First-principles data

Within DFT (LDA), TlLiS in P3m1 is found to have a formation energy of -0.8 eV per atom. RhNiF₆ in R3̄ ((0001)-plane biaxial strain: +2.4%, cell clamped out of plane) was studied in DFT-r2SCAN, where its mean distance to the nearest neighbour equals 1.937 Å, its shortest distance from F to its first shell of neighbours equals 1.931 Å and its longest distance from F to its first shell of neighbours equals 1.974 Å. Al₅Ru in I4/mcm was studied in DFT-HSE06, where its calculated band gap equals 0.0 eV. Within DFT-r2SCAN, GaNbO4 in F-43m (+0.75% uniaxial strain along [110]) is found to have a density of 2.509 g/cm³, a mean distance to the nearest neighbour of 1.820 Å, a shortest distance from Nb to its first shell of neighbours of 1.833 Å, a longest distance from Nb to its first shell of neighbours of 1.836 Å and a mean transverse strain of -0.306 %. Mo₂SSeTe₂ in R3m was studied in r²SCAN+rVV10, where its lowest optical phonon at the zone centre (negative if imaginary) equals 25.92 cm⁻¹. Within DFT (LDA), Cu₈Ir in I4/mmm is found to have a density of states within about 0.2 eV of the Fermi level of 0.457 states/eV per atom. TlY₂RbS₄ in P6̄m2 was studied in WC, where its mean electron effective mass equals 0.80 electron masses. SrCaS2O8 in P-3m1 was studied in DFT-PBEsol (remark: doubtful), where its hole mass (harmonic mean over directions) equals 2.696 m_e. Within WC, Ga₇P₄As₂Sb in R3m (remark: doubtful: it includes the strain energy of another functional's geometry) is found to have a formation energy of -0.3 eV per atom. SnAgNaMgS₄ in I4̄ was studied in PET-OMat-S (machine-learned potential), where its elastic constant C44 equals 16.48 GPa, its highest zone-centre vibration of the computed cell equals 330.8 cm⁻¹, its Poisson's ratio (Hill average) equals 0.359, its longitudinal speed of sound in a polycrystal equals 4.191 km/s, its transverse speed of sound in a polycrystal equals 1.967 km/s and its elastic Debye temperature equals 223.9 K. Within DFT-PBEsol, SnGaMn in I4mm (remark: not the ground state) is found to have a density of states within about 0.2 eV of the Fermi level of 0.667 states/eV per atom, a mean Fermi velocity of 3.560 10⁵ m/s, a spin polarisation near the Fermi level of -19.27 %, a shear modulus (Hill average) of 40.67 GPa, a Young's modulus (Hill average) of 104.4 GPa and an elastic constant C11 of 120.4 GPa. Within HISS, CaZnGa2Al in I-4m2 (-1.5% biaxial strain in the (001) plane) is found to have a calculated band gap of 0.0 eV. Within DFT-r2SCAN, SnAlAgTe₂S₂ in C2 is found to have a static dielectric constant of 10. Ga₂YLa in Amm2 was studied in DFT-PBEsol, where its resistivity at 300 K equals 83 μΩ cm. CuNi₂Co in P4/mmm was studied in DFT-PBEsol, where its lowest optical phonon at the zone centre (negative if imaginary) equals 152.7 cm⁻¹. Within PBEsol+DMFT, Pd₃InCdSi in R3m is found to have a largest lasting moment of a d shell in the paramagnet of 0.017 μB, a largest instantaneous moment of a d shell of 0.659 μB and a mass enhancement of the quasiparticles of 1.014. Within QSGW, Be₄TeO₇ in F4̄3m is found to have a calculated smallest direct gap of 5.815 eV. Within DFT-HSE06, Sn3Si7 in I-4m2 is found to have a formation energy of 0.1 eV per atom. Within PET-OMAD-S (machine-learned potential), Zn₃CdSe₂Te₂ in Cm is found to have a formation energy of -0.5 eV per atom. K2YBiSe4 in P2/m was studied in mBEEF, where its calculated band gap equals 2.2 eV. ZrAgGa in I4mm was studied in DFT (LDA), where its calculated band gap equals 0.0 eV. Within B1WC, zinc-blende MgTe is found to have a calculated smallest direct gap of 3.234 eV. Measurements on it find a band gap of 3.5 eV (quoted in the Experimental column of Table 1). Within rMS-RPBEl, Ga2AlBAs4 in R3m is found to have a calculated band gap of 0.3 eV. Within PET-OMat-S+D3(BJ) (machine-learned potential), V₂O₅ in P1̄ (uniaxially strained by -2% along [100]) is found to have a volume of 13 Å³ per atom. Measurements on unstrained V2O5 (Pmmn) find a volume of 12.65 Å³/atom (diffraction).